DFT results

YCuSi (P-6m2, no. 187), neutral Si vacancy, 36-site supercell | hybrid DFT (HSE06) | DOS within ~0.4 eV of EF 0.436 states/eV per atom
baddeleyite (ZrO2), vanadium dopant on a Zr site, 1 in every 8 substituted | DFT-PBEsol | net spin magnetization integrated over the cell 1 Bohr magnetons
(100)-oriented Li2MgTiO4 surface (I-4m2, no. 119), 6.0 Å thick film | rigid-ion Morse (force field) | γ_surf 1.05 J/m2
Hf2TiSnTe6S2 (P2/m, no. 10) | SevenNet-l3i5 (machine-learned potential) (remark: doubtful: it includes the strain energy of another functional's geometry) | ΔH_mix relative to Hf2TiSnS8 (P2/m) and Hf2TiSnTe8 (P2/m) -0.888 meV/atom
InGa5S6 (P3m1, no. 156), Ge dopant on an In site, 1 in every 4 substituted | r2SCAN+D3(BJ) | substitutional energy 1.73 eV
AcBr2I (Cmcm, no. 63) | MACE-MPA-0 (machine-learned potential) (remark: without LO-TO splitting) | highest optical phonon frequency at Γ 146 cm⁻¹
Ti2Ni (Cmcm), (110) surface, 8.5 Å film | OFR2 | DOS within ~0.2 eV of EF 1.269 states/eV per atom
ZnAs2 (I4122, no. 98), neutral As on the Zn site, 24-site supercell | DFT (r2SCAN) | mean outward displacement of first-shell atoms from the defect site 0.128 Å | maximum host-atom displacement 0.141 Å
Nb2Ni3 (C2/m, no. 12) | TM | DOS within ~0.4 eV of EF 1.014 states/eV per atom
Tl3AsSeS2 (Cm, no. 8) | DFT (r2SCAN) | ΔHf -0.40 eV per atom
(11-20)-oriented CsGaBiH surface (P3m1, no. 156), 9.1 Å thick film | DFT-PBEsol | γ_surf 0.35 J/m2
vacancy-ordered double perovskite Cs2TeBr6 | HSE12s | theoretical largest spacing between adjacent energy levels near the Fermi level 2.643 eV | theoretical E_gap (HOMO-LUMO) 2.643 eV; vs experiment: optical gap = 2.2 eV (optical)